At the rev-vdW-DF2 level, rhombohedral PdPtTe2 in R3m shows a density of electronic states g(E) within roughly 0.4 eV on either side of the Fermi level of 0.489 states/eV per atom. At the vdW-DF-cx level, a Cu_Fe center in tetragonal LiFeP in P4/nmm (1 in 8) shows a density of electronic states g(E) within roughly 0.4 eV on either side of the Fermi level of 0.395 states/eV per atom. According to r2SCAN, a C_B center (7-fold site) in orthorhombic FeB4 in Pnnm (3.12% C) has a density of electronic states g(E) within roughly 0.4 eV on either side of the Fermi level of 0.302 states/eV per atom. At the WC level, monoclinic Ta4NbC5 in C2/m shows a density of electronic states g(E) within roughly 0.4 eV on either side of the Fermi level of 0.323 states/eV per atom. At the r2SCAN level, a Sr_La center in hexagonal LaHg2 in P6/mmm (under -3% of biaxial strain in the (0001) plane, 1 in 12) shows a density of electronic states g(E) within roughly 0.4 eV on either side of the Fermi level of 0.702 states/eV per atom. At the PBE+D3(BJ) level, trigonal WTaS4 in P-3m1 shows a density of electronic states g(E) within roughly 0.4 eV on either side of the Fermi level of 0.319 states/eV per atom. According to r²SCAN+rVV10, monoclinic Al4B4N7As in Pm has a density of electronic states g(E) within roughly 0.4 eV on either side of the Fermi level of 0.048 states/eV per atom. According to r2SCAN, a neutral Nb vacancy in Ti2NbN3 in P-1 (24-atom cell) has a density of electronic states g(E) within roughly 0.4 eV on either side of the Fermi level of 0.360 states/eV per atom. According to PBEsol, a Fe_Co center (6-fold site) in cubic Ti4Co7Ge6 in Im-3m (1 in 14) has a density of electronic states g(E) within roughly 0.4 eV on either side of the Fermi level of 0.571 states/eV per atom. At the LDA level, hexagonal Ti6BGaSi in P-6 (remark: doubtful) shows a density of electronic states g(E) within roughly 0.4 eV on either side of the Fermi level of 0.910 states/eV per atom. According to PBEsol, an ultrathin sheet of Ta3Se4S2 has a density of electronic states g(E) within roughly 0.4 eV on either side of the Fermi level of 0.456 states/eV per atom. At the r2SCAN level, a neutral V_Na center (9-fold site) in hexagonal Na6GeSe in P-6m2 (24-atom cell) shows a density of electronic states g(E) within roughly 0.4 eV on either side of the Fermi level of 0.265 states/eV per atom. At the PBEsol level, a neutral V_O center in monoclinic BaNb3O6 in Cm (30-atom cell) shows a density of electronic states g(E) within roughly 0.4 eV on either side of the Fermi level of 0.447 states/eV per atom. According to PBE, tetragonal BaMnGe in P4/nmm has a density of electronic states g(E) within roughly 0.4 eV on either side of the Fermi level of 0.865 states/eV per atom, a DOS spin polarization near EF of -28.96 % and a largest atomic spin magnetic moment of 2.431 μB. In experiments on it, the ordered moment is 3.7 μB (powder, for Mn, neutron diffraction). At the LDA level, cubic RbNa in Pm-3m shows a density of electronic states g(E) within roughly 0.4 eV on either side of the Fermi level of 0.628 states/eV per atom. According to r2SCAN, an Al_Sn center (site 1 of 9) in rhombohedral Sn9Si in R3m (3.7% Al) (remark: doubtful) has a density of electronic states g(E) within roughly 0.4 eV on either side of the Fermi level of 0.124 states/eV per atom.